Calculated properties

## Ta2Si2CN4 in P-3m1
r2SCAN+rVV10 results
volume: 10.7 Å^3/atom

## RbSiH3 in R3m
G₀W₀@r2SCAN results
G0W0-corrected r2SCAN minimum direct band gap: 5.28 eV
energy difference between the lowest direct and fundamental quasiparticle gaps (G₀W₀, r²SCAN starting point): 0.26 eV

## Th3P4 in I-43d
r²SCAN results
volume: 23.3 Å^3/atom
observed: volume 22.85 Å³/atom (diffraction)

## Cu2GaAlTe4 in I-42m
HSE06 results
calculated energy gap: 1.07 eV
observed: Cu2GaAlTe4 (alloy, I-42d): band gap 1.42 eV (nanostructure)

## KB2F7 in P1
r2SCAN+rVV10 results
ΔH_f: -3.17 eV/atom

## BaAlPbH in P3m1
HSE06 results
calculated direct band gap: 0.82 eV

## LuTiNbO6 in P3
r²SCAN results
electronic dielectric constant: 4.86
frequency of the lowest Γ-point optical mode: 115 cm-1
wavenumber of the highest vibrational mode at the Brillouin zone center with TO–LO splitting: 780 cm-1

## NaNbO2F2 in Pc
r2SCAN+rVV10 results
volume: 13.0 Å^3/atom

## SrNi3Ge2 in P63/mmc
LDA results
ΔH_f: -0.52 eV/atom

## AgCdTeI in R3m
r2SCAN+rVV10 results
electron effective mass for density of states calculations: 0.13 m0
electron effective mass in the lightest direction: 0.13 m0
heaviest principal electron mass: 0.17 m0
CB to CB+1 separation ΔE at the CBM k-point: 1.31 eV
m*_DOS,h: 1.40 m0
effective hole mass m_h* along the direction of smallest mass: 0.55 m0

## Ca3In in Pm-3m
r²SCAN results
maximum local magnetic moment: 0.23 Bohr magnetons
saturation magnetization: 0.07 T
absolute spin polarisation at the Fermi level: 35 %

## KUO3F in I4mm
r2SCAN+rVV10 results
total magnetic moment per atom: 0.00 Bohr magnetons per atom

## RbMgSF in P3m1
r²SCAN results
density ρ: 2.84 g/cc
energy above the lowest-energy combination of other phases: 47 meV per atom
atomization energy per atom: 3.91 eV/atom

## SbAsO3 in P2_1/c
HSE06 results
calculated direct band gap: 4.65 eV

## ScZr in P-6m2
r²SCAN results
volume: 24.0 Å^3/atom

## RbAc2GaSb2O10 in P4/mmm
HSE06 results
total magnetic moment per atom: 0.00 Bohr magnetons per atom